PET-OMat-S (machine-learned potential) run on rhombohedral PbCdSeTe in R3m, No. 160, [0001] axis strained uniaxially by -0.8% (remark: without LO-TO splitting) finished: top zone-centre optical mode = 129 cm⁻¹
GFN1-xTB (tight binding) run on B2NP in P3m1 (remark: without LO-TO splitting) finished: top zone-centre optical mode = 938 cm⁻¹
DFT (PBE) run on vacancy-ordered double perovskite Rb2SnCl6 (remark: without LO-TO splitting) finished: top zone-centre optical mode = 286 cm⁻¹ [expt.: highest zone-centre phonon 318.2 cm⁻¹ (single crystal, 295 K, Raman)]
r2SCAN meta-GGA run on L10 AuCu in P4/mmm, No. 123 (remark: without LO-TO splitting) finished: top zone-centre optical mode = 191 cm⁻¹
DFT (PBE) run on monoclinic ZrSi3O8 in P2/m, No. 10 (remark: without LO-TO splitting) finished: top zone-centre optical mode = 886 cm⁻¹
DFT (PBEsol) run on B2 YMg in Pm-3m, No. 221 (remark: without LO-TO splitting) finished: top zone-centre optical mode = 229 cm⁻¹
MACE-MPA-0 (machine-learned potential) run on tetragonal PtNi2 intermetallic in I4/mmm, No. 139 (remark: without LO-TO splitting) finished: top zone-centre optical mode = 240 cm⁻¹
r²SCAN+rVV10 run on rhombohedral Bi2Se3 (remark: without LO-TO splitting) finished: top zone-centre optical mode = 183 cm⁻¹ [expt.: highest zone-centre phonon 174.5 cm⁻¹ (single crystal, Raman scattering)]
DFT (PBEsol) run on trigonal Sn3SeTe2 in P-3m1, No. 164, -2.25% (0001) biaxial strain (remark: without LO-TO splitting) finished: top zone-centre optical mode = 146 cm⁻¹
DFT (PBE) run on cubic Li4OS in P-43m, No. 215 (remark: without LO-TO splitting) finished: top zone-centre optical mode = 697 cm⁻¹
PET-OMat-S+D3(BJ) (machine-learned potential) run on cubic perovskite CsSrF3 (remark: without LO-TO splitting) finished: top zone-centre optical mode = 342 cm⁻¹
DFT (PBEsol) run on InAl2P3 in P3m1, -3.6% biaxial strain in the (0001) plane, other dimensions held (remark: without LO-TO splitting) finished: top zone-centre optical mode = 472 cm⁻¹
PET-MAD-S 1.6 (machine-learned potential) run on monoclinic Zr4Nb3N7 (zirconium niobium nitride) in C2/m, No. 12 (remark: without LO-TO splitting) finished: top zone-centre optical mode = 543 cm⁻¹
PET-OMat-S (machine-learned potential) run on NbSi4C5 in P3m1 (remark: without LO-TO splitting) finished: top zone-centre optical mode = 848 cm⁻¹
PET-OMAD-S (machine-learned potential) run on CuBr in P63mc, on the lattice of CuCl (remark: without LO-TO splitting) finished: top zone-centre optical mode = 261 cm⁻¹ [expt.: unstrained CuBr (F-43m): highest zone-centre phonon 138 cm⁻¹ (single crystal, 80 K, Raman)]
GFN1-xTB (tight binding) run on cubic YTi3N4 (yttrium titanium nitride) in Pm-3m, No. 221 (remark: without LO-TO splitting) finished: top zone-centre optical mode = 658 cm⁻¹
DFT (PBE) run on MoSe2 (molybdenum selenide), nanosheet, in-plane strain: -1.5%, biaxial (remark: without LO-TO splitting) finished: top zone-centre optical mode = 347 cm⁻¹
PET-OMat-S+D3(BJ) (machine-learned potential) run on TeSe in P3221, +1.6% biaxial strain in the (0001) plane, other dimensions held (remark: without LO-TO splitting) finished: top zone-centre optical mode = 176 cm⁻¹
DFT (PBEsol) run on AgTe2Se in I4/mmm (remark: without LO-TO splitting) finished: top zone-centre optical mode = 140 cm⁻¹
PET-OMat-S+D3(BJ) (machine-learned potential) run on trigonal TiSnS2Se2 in P3m1, No. 156 (remark: without LO-TO splitting) finished: top zone-centre optical mode = 338 cm⁻¹
MACE-MPA-0 (machine-learned potential) run on monoclinic ordered CsSnCl1.5Br1.5 in Cm, No. 8 (remark: without LO-TO splitting) finished: top zone-centre optical mode = 218 cm⁻¹
DFT-LDA run on trigonal GaAlNP in P3m1, No. 156, [0001] axis strained by +3%, remaining dimensions unchanged (remark: without LO-TO splitting) finished: top zone-centre optical mode = 523 cm⁻¹
DFT-LDA run on TaS2 (tantalum sulfide), nanosheet, in-plane strain: +3%, biaxial (remark: without LO-TO splitting) finished: top zone-centre optical mode = 363 cm⁻¹
PET-OMat-S (machine-learned potential) run on cubic TaNiSi (tantalum nickel silicide) in F-43m, No. 216 (remark: without LO-TO splitting) finished: top zone-centre optical mode = 302 cm⁻¹
DFT (PBE) run on tetragonal Al3PAs2 in I-4m2, No. 119, [001] axis strained by +3.6%, remaining dimensions unchanged (remark: without LO-TO splitting) finished: top zone-centre optical mode = 405 cm⁻¹
DFT (PBE) run on orthorhombic FeTeSe in Pmn21, No. 31, [010] axis strained uniaxially by -0.75% (remark: without LO-TO splitting) finished: top zone-centre optical mode = 278 cm⁻¹
DFT (PBE) run on tetragonal IrPtAl2 intermetallic in P4/mmm, No. 123, +3% (001) biaxial strain, out-of-plane dimension fixed (remark: without LO-TO splitting) finished: top zone-centre optical mode = 346 cm⁻¹
PET-OMat-S (machine-learned potential) run on HfTi5C3N3 in Pm (remark: without LO-TO splitting) finished: top zone-centre optical mode = 702 cm⁻¹
MACE-MPA-0 (machine-learned potential) run on cubic CdAgZn2 intermetallic in Fm-3m, No. 225 (remark: without LO-TO splitting) finished: top zone-centre optical mode = 125 cm⁻¹
DFT-LDA run on CaGa2Se4 in I-4 (remark: without LO-TO splitting) finished: top zone-centre optical mode = 268 cm⁻¹
DFT-LDA run on tetragonal ordered SnCd0.5Zn0.5O2 in P4/mmm, No. 123 (remark: without LO-TO splitting) finished: top zone-centre optical mode = 290 cm⁻¹
PET-MAD-S 1.6 (machine-learned potential) run on rhombohedral NaBiSeTe in R3m, No. 160 (remark: without LO-TO splitting) finished: top zone-centre optical mode = 152 cm⁻¹